[r²SCAN] Mo2 Ni1 W1 (I4/mmm, tetragonal): density = 12.42 g/cm³, mean distance to the nearest neighbour = 2.692 Å, lattice constant a = 4.043 Å, lattice constant c = 7.109 Å, mean distance from the Mo site to its 12 nearest neighbours = 2.747 Å
[MACE-MPA-0 (machine-learned potential)] Cd1 Se1 Te4 Zn4 (Imm2, orthorhombic): shear modulus (Hill average) = 19.51 GPa, Young's modulus (Hill average) = 51.11 GPa, Poisson's ratio (Hill average) = 0.310, longitudinal speed of sound in a polycrystal = 3.630 km/s, transverse speed of sound in a polycrystal = 1.905 km/s, elastic Debye temperature = 204.7 K
[r²SCAN] N1 O1 Ta1 (C2/m, monoclinic), +2.4% biaxial (100) strain at constant perpendicular cell length: static dielectric constant = 49
[HSE] Nb1 P1 S1 (Immm, orthorhombic): volume = 16 Å³/atom [experimental value: volume = 16.08 Å³/atom (diffraction)]
[optB88-vdW] Ba3Sr5Sn16 (Pm) (remark: doubtful: it includes the strain energy of another functional's geometry): formation energy = -0.5 eV/atom
[HSE] Ag2SnGeTe4 (Fmm2): formation energy = -0.1 eV/atom
[HSE] Rb4H4TeSSe2 (Cm), on the lattice of Cs4H4TeSSe2: theoretical band gap = 3.4 eV
[MACE-MPA-0+D3(BJ) (machine-learned potential)] ordered Cd0.75Zn0.25O (P-43m, cubic), +1% biaxial (110) strain at constant perpendicular cell length: energy relative to the unstrained cell = 2.171 meV/atom, mean in-plane stress, positive in tension = 2.210 GPa